{"compound": "MoI2", "space_group": "Cmce", "method": "r2SCAN+rVV10", "formation energy [eV per atom]": -0.44, "lab value": "formation enthalpy -105 kJ/mol, or -0.363 eV/atom"}
{"compound": "rock-salt barium monoxide", "method": "MS2", "formation energy [eV per atom]": -2.60, "lab value": "formation enthalpy -548 kJ/mol (quoted experimental value)"}
{"compound": "yttrium tritelluride (YTe3)", "space_group": "Cmcm, No. 63", "method": "r2SCAN+rVV10, corrected for spin-orbit coupling", "formation energy [eV per atom]": -1.07}
{"compound": "CrP4", "space_group": "C2/c", "method": "AM05", "formation energy [eV per atom]": -0.38}